Simulation summary

Measurements on BaTiO3 (P4mm) find a formation enthalpy of -1660 kJ/mol, or -3.441 eV/atom (298 K, Barin's thermochemical tables). Calculations on tetragonal BaTiO3 (P4mm) with revTPSS yield a heat of formation of -3.19 eV atom⁻¹.
Experimentally, RhAl (Pm-3m) has a = 2.98 Å (CsCl type). Calculations on B2 RhAl with LDA yield an a-axis lattice constant of 2.949 Å.
With optB88-vdW, we obtain for C14 HfMn2 (P63/mmc) a net magnetization of 0.37 μB/atom.
Calculations on Ni3(BO3)2 (Pnnm) with GGA-PBE (remark: in its own antiferromagnetic order) yield a net magnetization of 0.00 μB/atom.
Calculations on Cu6Sn5 (C2/c) with rVV10 yield a second-order elastic constant C33 of 116 GPa, a second-order elastic constant C44 of 26.3 GPa and a second-order elastic constant C66 of 32.1 GPa.
With HSE, we obtain for stolzite (PbWO4) a G_iso of 24.7 GPa, an aggregate Young's modulus of 66.3 GPa, a polycrystalline Poisson's ratio ν of 0.342, a second-order elastic constant C11 of 107 GPa, a second-order elastic constant C12 of 63.8 GPa and a second-order elastic constant C13 of 50.4 GPa.
With GGA-PBE, we obtain for orthorhombic CuGeO3 (remark: in its own antiferromagnetic order) a net magnetization of 0.00 μB/atom.
Experimentally, Al2O3 (R-3c) has a band gap of 8.8 eV. Calculations on α-Al2O3 (r²SCAN-relaxed geometry) with r2SCAN0 yield a calculated band-gap energy of 9.45 eV.
With B3LYP, we obtain for IrSb3 (Im-3) a calculated minimum vertical gap between the valence and conduction bands of 0.69 eV.
With optB86b-vdW, we obtain for Pd3P2S8 (P-3m1) a heat of formation of -0.32 eV atom⁻¹.
With LAK, we obtain for C15 ZrV2 (remark: in its own antiferromagnetic order) a net magnetization of 0.00 μB/atom.
In experiments on FeSi (P213), the bulk modulus is 172 GPa (B20, powder, X-ray diffraction in multianvil apparatus). With PBEsol, Reuss's bound at 300 K, on the crystal relaxed again in that, we obtain for epsilon-FeSi (P2_13) a bulk elastic modulus of 230 GPa.
Measurements on Pb5Ge3O11 (P3) find a bulk modulus of 39.51 GPa (trigonal, single crystal, 298 K, Hill average of single-crystal constants, adiabatic, ultrasonic pulse). Calculations on Pb5Ge3O11 (P3) with vdW-DF-cx yield a bulk elastic modulus of 38 GPa.
In the lab, CuFeS2 (I-42d) shows a smallest direct gap of 0.76 eV (film, spectroscopic ellipsometry). Calculations on CuFeS2 (I-42d) with PBE0 yield a calculated minimum vertical gap between the valence and conduction bands of 2.42 eV.
Experiment gives NiB (Cmcm) a volume of 8.02 Å³/atom (diffraction). With HSEsol, we obtain for NiB (Cmcm) a mean atomic volume of 7.7 Å³ per atom.
As measured, AgGaTe2 (I-42d) has an electronic permittivity of 11 (along c, 300 K). With r2SCAN+rVV10 with independent particles and G0W0's gap, we obtain for chalcopyrite AgGaTe2 (based on the r²SCAN-rVV10 crystal structure) a high-frequency dielectric constant ε∞ of 8.90.
In experiments on ZnS (P63mc), the shear modulus is 33.3 GPa (single crystal), the Young's modulus is 87.3 GPa (single crystal), the Poisson's ratio is 0.31 (single crystal), the C11 is 124 GPa (wurtzite (2H), single crystal, 298 K), the C12 is 59 GPa (single crystal, ultrasonic) and the C13 is 50.9 GPa. With PBE+D3, we obtain for hexagonal ZnS a G_iso of 32.7 GPa, an aggregate Young's modulus of 85.8 GPa, a polycrystalline Poisson's ratio ν of 0.312, a second-order elastic constant C11 of 122 GPa, a second-order elastic constant C12 of 58.3 GPa and a second-order elastic constant C13 of 44.5 GPa.
Experimentally, ScB2 (P6/mmm) has a volume of 10.08 Å³/atom (diffraction). Calculations on AlB2-type ScB2 with HSE yield a mean atomic volume of 10.0 Å³ per atom.
Calculations on LuNiSi3 (Cmmm) with r2SCAN+rVV10 yield a heat of formation of -0.69 eV atom⁻¹.
In the lab, YN (Fm-3m) shows a smallest direct gap of 1.45 eV (powder, optical absorption edge). Calculations on rock salt YN (Fm-3m) with PBE0 yield a calculated minimum vertical gap between the valence and conduction bands of 2.19 eV.
Measurements on KIn(TeO3)2 (Pnma) find a volume of 16.01 Å³/atom (298 K, diffraction). With HSE06+D3, we obtain for KIn(TeO3)2 (Pnma) a mean atomic volume of 15.4 Å³ per atom.
With GGA-PBE, we obtain for wurtz-stannite Li2CdGeS4 a heat of formation of -0.87 eV atom⁻¹.
In experiments on CoS2 (Pa-3), the formation enthalpy is -33.5 kcal/mol (298 K). Calculations on CoS2 (Pa-3) with r2SCANh yield a heat of formation of -0.47 eV atom⁻¹.
In the lab, MnWO4 (P2/c) shows an ordered moment of 4.6 μB (for Mn, at a low temperature, by neutron powder diffraction, on a polycrystal). Calculations on wolframite-type MnWO4 with vdW-DF3-opt2 yield a spin moment of manganese of 3.87 μB.
When TbPO4 (I41/amd) is measured, a = 6.942, c = 6.064 Å (diffraction). Calculations on zircon-type TbPO4 with LDA yield an a-axis lattice constant of 6.837 Å and a c of 5.980 Å.
Measurements on SrClF (P4/nmm) find a = 4.11 Å (E0_1 type). Calculations on matlockite-type SrClF (P4/nmm) with PBE0 yield an a-axis lattice constant of 4.136 Å and a c of 7.001 Å.
Measurements on NaBaP3O9 (P212121) find a volume of 14.02 Å³/atom (diffraction). With GGA-PBE, we obtain for NaBaP3O9 (P212121) a mean atomic volume of 14.8 Å³ per atom.
In experiments on K2S (Fm-3m), the formation enthalpy is -376.56 kJ/mol (single crystal, 298 K). Calculations on K2S (Fm-3m) with revTPSS yield a heat of formation of -1.12 eV atom⁻¹.
Experimentally, TlI (Cmcm) has a band gap of 2.8 eV. Calculations on CsCl-type TlI with r²SCAN yield a calculated band-gap energy of 2.08 eV.
In experiments on CsCdInTe3 (C2/c), the volume is 39.58 Å³/atom (293 K, diffraction). Calculations on CsCdInTe3 (C2/c) with HSE yield a mean atomic volume of 41.5 Å³ per atom.
Calculations on NdAlGe (I4_1md) with HSEsol yield a mean atomic volume of 21.6 Å³ per atom.
In the lab, SrSeO4 (P21/c) shows b = 7.34 Å (single crystal, single-crystal X-ray diffraction, on the paper's own axes). With r2SCANh, we obtain for monazite-type SrSeO4 an a-axis lattice constant of 6.861 Å, a unit cell dimension b of 7.339 Å, a c of 8.644 Å and a lattice angle β of 127.01 deg.